First-principles data

hcp scandium, at p = 4 GPa
functional: PBEsol
remark: without LO-TO splitting
top zone-centre optical mode: 259 1/cm
experiment: Sc (P63/mmc) at ambient pressure: highest zone-centre phonon 230.5 cm⁻¹ (inelastic neutron scattering)

rock-salt ScN (space group Fm-3m), +0.75% biaxial strain in the (001) plane
functional: r²SCAN
remark: without LO-TO splitting
top zone-centre optical mode: 317 1/cm
experiment: ScN (Fm-3m): highest zone-centre phonon 340.7 cm⁻¹ (film, spectroscopic ellipsometry)

zinc germanium nitride (space group R-3m), under biaxial strain of -1.2% in the (0001) plane
functional: PBE
remark: without LO-TO splitting
top zone-centre optical mode: 612 1/cm
experiment: unstrained ZnGeN2 (Pna21): highest zone-centre phonon 785.9 cm⁻¹ (single crystal, polarized micro-Raman)

Al2AsSb (space group P-4m2), -2.4% uniaxial strain along [001]
functional: PBEsol
remark: without LO-TO splitting
top zone-centre optical mode: 353 1/cm

MoSi2-type Ti2Pd (space group I4/mmm), +1.5% biaxial strain in the (001) plane, other dimensions held
functional: MACE-MPA-0 (machine-learned potential)
remark: without LO-TO splitting
top zone-centre optical mode: 306 1/cm

rock-salt yttrium monosulfide
functional: PBEsol
remark: without LO-TO splitting
top zone-centre optical mode: 300 1/cm

CsNbF6 (space group R-3)
functional: PBEsol
remark: without LO-TO splitting
top zone-centre optical mode: 658 1/cm

cuprite copper(I) oxide
functional: PET-OMat-S (machine-learned potential)
remark: without LO-TO splitting
top zone-centre optical mode: 618 1/cm
experiment: highest zone-centre phonon 605 cm⁻¹ (cuprite, single crystal, infrared reflectance with Kramers-Kronig transformation)

BGaP3Sb (space group P3m1)
functional: PET-OMat-S (machine-learned potential)
remark: without LO-TO splitting
top zone-centre optical mode: 632 1/cm

NaTl-type InNa
functional: MACE-MPA-0 (machine-learned potential)
remark: without LO-TO splitting
top zone-centre optical mode: 161 1/cm

AuCu3-type In3Y (space group Pm-3m), under biaxial strain of +0.5% in the (001) plane
functional: PET-OMat-S (machine-learned potential)
remark: without LO-TO splitting
top zone-centre optical mode: 153 1/cm

MoNbV (space group I4mm)
functional: SevenNet-l3i5 (machine-learned potential)
remark: without LO-TO splitting
top zone-centre optical mode: 193 1/cm

Al2RhTi (space group P4/mmm)
functional: PBEsol
remark: without LO-TO splitting
top zone-centre optical mode: 388 1/cm

RuAl (space group Pm-3m), on the lattice of RuSi
functional: PW91
remark: without LO-TO splitting
top zone-centre optical mode: 346 1/cm

3R-cuprous aluminate
functional: PBEsol
remark: without LO-TO splitting
top zone-centre optical mode: 754 1/cm
experiment: highest zone-centre phonon 767 cm⁻¹ (delafossite, powder, Raman spectroscopy)

GeSiTiV (space group Cmm2)
functional: PET-OMAD-S (machine-learned potential)
remark: without LO-TO splitting
top zone-centre optical mode: 394 1/cm

AgLi (space group I4_1/amd), lattice fixed to that of AgAl
functional: PBEsol
remark: without LO-TO splitting
top zone-centre optical mode: 351 1/cm

sodium telluride (space group Fm-3m)
functional: PBEsol
remark: without LO-TO splitting
top zone-centre optical mode: 156 1/cm

TaW7 (space group P-4m2)
functional: GFN1-xTB (tight binding)
remark: without LO-TO splitting
top zone-centre optical mode: 400 1/cm

FeSi-type RuSi (space group P213)
functional: PET-OMAD-S (machine-learned potential)
remark: without LO-TO splitting
top zone-centre optical mode: 434 1/cm

Cu3Au-type Ir3Zr
functional: PET-OMAD-S (machine-learned potential)
remark: without LO-TO splitting
top zone-centre optical mode: 209 1/cm

beta-lithium aluminide (space group Fd-3m)
functional: PBEsol
remark: without LO-TO splitting
top zone-centre optical mode: 369 1/cm

rock-salt NaCl, under biaxial strain of -1.5% in the (001) plane
functional: LDA
remark: without LO-TO splitting
top zone-centre optical mode: 218 1/cm
experiment: NaCl (Fm-3m): highest zone-centre phonon 164 cm⁻¹ (film, far-infrared transmission)

GaN4Sc2Y (space group Cmmm)
functional: PET-OMAD-S+D3(BJ) (machine-learned potential)
remark: without LO-TO splitting
top zone-centre optical mode: 645 1/cm